Computed values

compound; space group; case; measured; method; remark; result
Mo3 Nb4 Ta2 W3; I4/mmm; -; -; PBEsol; -; bulk modulus 247 GPa
MgHgS2; Pmc21; -; -; PET-OMAD-S (machine-learned potential); without LO-TO splitting; ω_max(Γ) 346 1/cm
Ga1 Li3; Fm3̄m; in the Li₃Au lattice; -; r2SCAN+D3(BJ)-ATM; -; "density of states within about 0.2 eV of the Fermi energy 0.354 states/eV per atom; mean magnitude of the group velocity on the Fermi surface 8.906 10⁵ m/s; polarization-averaged intraband plasma energy 7.191 eV; direction-averaged ρλ 8.826 10⁻¹⁶ Ω m²"
Al1 O4 Ta1; Cmmm; -; -; HSE06; doubtful: it includes the strain energy of another functional's geometry; formation energy -3.02 eV atom⁻¹
PbO2; Fm-3m; -; PbO2 (tetragonal, P42/mnm): formation enthalpy -277.4 kJ/mol (298 K); PBEsol; -; formation energy -0.80 eV atom⁻¹
Al1 Cu1 Ru2; R3̄m; in the Ru₂NiCu lattice; -; PBEsol; -; mean magnitude of the group velocity on the Fermi surface 3.045 10⁵ m/s
Fr1 Nb1 S3 Se1 Tl2; Cm; -; -; PET-MAD-S 1.6 (machine-learned potential); -; cell volume per atom 34.0 A^3/atom
Ag2 Ba1 Ge6 Sr1; Amm2; -; -; r2SCAN; -; theoretical energy band gap 0.00 eV
In4 N2 P1 Sb1; Pm; -; -; PBEsol; -; formation energy 0.09 eV atom⁻¹
C3 Ge4 Sn1; P3m1; -; -; HSE06; -; density of states within about 0.2 eV of the Fermi energy 0.097 states/eV per atom
antiperovskite Sc₃InN; -; -1% [111] uniaxial strain; -; PBEsol; -; minimum optical phonon frequency ω_min at the Γ point (imaginary modes negative) 153.1 1/cm
Co2 Si3; P3̄m1; -; -; revTPSS; -; formation energy -0.58 eV atom⁻¹
Cd1 Se6 Zn5; P3m1; in the MgZn₅Se₆ lattice; -; r2SCAN; -; "mean distance to the closest neighbouring atom 2.453 Å; average of the 4 shortest interatomic distances from the Cd site 2.591 Å"
C1 N1; Pnnm; -1.5% biaxial strain parallel to (010); C1 N1 (Pnnm): a = 3.935 Å (single crystal, synchrotron single-crystal XRD, on the paper's own axes); HSE06; -; "unit cell dimension a 3.853 Å; length of lattice vector b 5.306 Å; lattice constant c 2.321 Å; crystal density 3.641 g/cm^3; mean distance to the closest neighbouring atom 1.408 Å; shortest C–neighbor distance in the first coordination shell 1.408 Å"
Cu2 Si1; P6̄2m; -; -; r2SCAN+rVV10; -; cell volume per atom 11.9 A^3/atom
B1 In3 N7 Sc3; R3m; -; -; PBEsol; -; electron effective mass 0.36 m₀
cubic inverse perovskite Ca₃GeO; -; -0.75% [001] uniaxial strain; -; r2SCAN; -; minimum optical phonon frequency ω_min at the Γ point (imaginary modes negative) 91.44 1/cm
C2 Hf1 Nb1; R3m; -; -; HSE06; -; formation energy -0.61 eV atom⁻¹
BaCdTiSe4; P4/nbm; -; -; r2SCAN; -; formation energy -1.45 eV atom⁻¹
B2 Co4 Ge1 La2 Si1; Amm2; -; -; HSE06; -; "density of states within about 0.4 eV of the Fermi energy 0.357 states/eV per atom; enthalpy of mixing ΔH_mix from the I4mm end members LaCo₂BGe and LaCo₂BSi 1.414 meV atom⁻¹"
Cd1 F6 Pb1; R3̄; -; -; HSE06; doubtful: it relaxed to a cell whose proportions differ from the given one's by over 8%; cell volume per atom 17.8 A^3/atom
S1 Se5 Ti3; P3m1; at 2 GPa; -; rVV10; -; cell volume per atom 21.0 A^3/atom
Mo1 Zr5; C2/m; -; -; r2SCAN; -; minimum optical phonon frequency ω_min at the Γ point (imaginary modes negative) -32.69 1/cm
ordered Sn₀.₂₅Ge₀.₇₅; R3m; -; -; vdW-DF3-opt2; -; density of states within about 0.2 eV of the Fermi energy 0.077 states/eV per atom
C3 Hf1 N3 Zr5; P3m1; in the HfNb₅C₃N₃ lattice; -; LDA; -; theoretical energy band gap 0.00 eV
Cu1 Ga1 La1 Mg1; F4̄3m; -; -; PBEsol; -; room-temperature resistivity 25.5 μΩ·cm
Fe3CoSn8; P422; -; -; PBEsol; doubtful; net spin moment 0.08 μ_B/atom
cubic BAs; F4̄3m; biaxially strained by +2% in the (110) plane, cell otherwise fixed; unstrained BAs (cubic (zinc blende), F-43m): band gap 1.82 eV (single crystal, 300 K, UV-visible absorption); HSE06; -; theoretical energy band gap 1.75 eV
Al2 As3 B1; I4̄m2; -0.75% biaxial strain parallel to (001); -; LDA+SOC; -; theoretical direct gap Eg,dir 0.805 eV
As3 I4 P1 Te4; P3m1; -; -; r2SCAN+D3(BJ); -; formation energy -0.19 eV atom⁻¹
Co2 Cu1 Ti3; P4/mmm; biaxially strained by +3% in the (001) plane, cell otherwise fixed; -; r2SCAN; doubtful; theoretical energy band gap 0.00 eV
Ni1 Ta7; P4/mmm; -; -; PBEsol; -; bulk modulus 211 GPa